{"compound": "Pd3Ti2", "space_group": "Cmcm, No. 63", "measured": "volume = 15.33 Å³/atom (diffraction)", "method": "DFT (PBEsol)", "V/N [Å^3/atom]": 15.1}
{"compound": "AuCuNi2 (100)", "space_group": "I-4m2, No. 119", "system": "7.3 Å thick film", "method": "HSE06 hybrid DFT", "mean density of states in a window of roughly ±0.2 eV centred on E_F [states/eV per atom]": 0.254, "spin polarisation near the Fermi level [%]": -1.53, "highest spin moment of any atom [μB]": 1.038}
{"compound": "PtCuZn3", "space_group": "C2/c", "method": "DFT (PBEsol)", "bulk modulus [GPa]": 153}
{"compound": "LiNi2Zr2", "space_group": "P4/mbm, No. 127", "method": "HSE03", "calculated E_g [eV]": 0.00}
{"compound": "Cl2HLa", "space_group": "P63/mmc, No. 194", "system": "neutral interstitial Li (Li_i), supercell size: 32 atoms, reference: pure elements", "method": "DFT-LDA", "remark": "doubtful: it includes the strain energy of another functional's geometry", "formation energy [eV]": 0.21}
{"compound": "CrNb2V", "space_group": "C2, No. 5", "method": "rVV10", "mean density of states in a window of roughly ±0.4 eV centred on E_F [states/eV per atom]": 1.125}
{"compound": "I2S2Zr", "system": "Te-for-S substitution (Te_S) (site 2 of 2) in a sheet, sublattice concentration 1/12", "method": "DFT (PBEsol)", "electron affinity (EA) [eV]": 4.62}
{"compound": "MoNb2S8Ta", "space_group": "P-6m2, No. 187", "system": "Sb-for-Ta substitution (Sb_Ta), sublattice concentration 1/4", "method": "MS-PBEl", "mean density of states in a window of roughly ±0.4 eV centred on E_F [states/eV per atom]": 0.322, "spin polarisation near the Fermi level [%]": -29.60, "highest spin moment of any atom [μB]": 0.564}
{"compound": "PoSbI", "space_group": "C2/m", "system": "Se substituting for I, 1 in 12", "method": "HSE06+D3(BJ)", "calculated max. energy gap near E_F [eV]": 0.598, "calculated HOMO-LUMO gap [eV]": 0.000}
{"compound": "Sn2SrTe3", "space_group": "P-3m1, No. 164", "method": "GLLB-SC", "m_h* (harmonic average over directions) [m_e]": 0.219}
{"compound": "Ba2CoNNa", "space_group": "P4/mmm, No. 123", "method": "DFT (PBEsol)", "V/N [Å^3/atom]": 24.1}
{"compound": "Hf2Ti3Nb3C4", "space_group": "P3m1", "method": "r2SCAN+rVV10+SOC", "mean density of states in a window of roughly ±0.4 eV centred on E_F [states/eV per atom]": 0.630}
{"compound": "Ti2Nb3N5", "space_group": "C2/m", "system": "(001) surface, 19.4 Å film", "method": "DFT (PBEsol)", "γ_surf [J m-2]": 2.01}
{"compound": "In5NP2Sb2 (11-20)", "space_group": "R3m, No. 160", "system": "8.4 Å thick film", "method": "DFT (PBEsol)", "electron affinity (EA) [eV]": 4.40}
{"compound": "CoPtSn8", "space_group": "C222, No. 21", "method": "DFT (PBEsol)", "remark": "doubtful", "ΔH_mix relative to PtSn4 (Ccce) and CoSn4 (Ccce) [meV atom⁻¹]": -0.508}
{"compound": "Cr8B3C", "space_group": "C2", "method": "r2SCAN meta-GGA", "calculated E_g [eV]": 0.00}
{"compound": "IrO4Ru (110)", "space_group": "I41md, No. 109", "system": "4.5 Å thick film", "method": "HSE06 hybrid DFT", "calculated E_g [eV]": 0.00}
{"compound": "Sn5Ge10Si", "space_group": "P3m1", "method": "HSE06 hybrid DFT", "calculated max. energy gap near E_F [eV]": 0.378, "calculated HOMO-LUMO gap [eV]": 0.378}
{"compound": "AlAs2Ga5Sb4", "space_group": "Pm, No. 6", "system": "neutral vacancy on the Ga sublattice (V_Ga) (site 1 of 5), supercell size: 24 atoms, reference: pure elements", "method": "PET-MAD-S 1.6 (machine-learned potential)", "formation energy [eV]": 2.49}
{"compound": "MoS10Ta2W2", "system": "neutral vacancy on the Ta sublattice (V_Ta) (site 1 of 2) in a sheet, calculated in a cell of 30 atoms", "method": "DFT-LDA", "calculated HOMO-LUMO gap [eV]": 0.000}
{"compound": "RuCo3Ge3Si", "space_group": "R3", "system": "neutral Ge-on-Ru antisite, 32-atom cell", "method": "rVV10", "mean density of states in a window of roughly ±0.4 eV centred on E_F [states/eV per atom]": 0.490, "total magnetization of the cell [μB]": 0.000, "highest spin moment of any atom [μB]": 0.001}
{"compound": "AsAuN2Ti4", "space_group": "P-6m2, No. 187", "system": "Sn-for-As substitution (Sn_As), sublattice concentration 1/4", "method": "rMS-RPBEl", "mean density of states in a window of roughly ±0.4 eV centred on E_F [states/eV per atom]": 0.552}
{"compound": "CGe3 (11-20)", "space_group": "R-3m, No. 166", "system": "5.4 Å thick film", "method": "r2SCAN meta-GGA", "γ_surf [J m-2]": 0.62}
{"compound": "Heusler LiNi2Ge", "space_group": "Fm-3m", "system": "neutral Ge vacancy, 32-atom cell", "method": "r2SCAN meta-GGA", "mean outward relaxation of the nearest neighbours around the defect [Å]": -0.017, "largest displacement of a host atom [Å]": 0.017}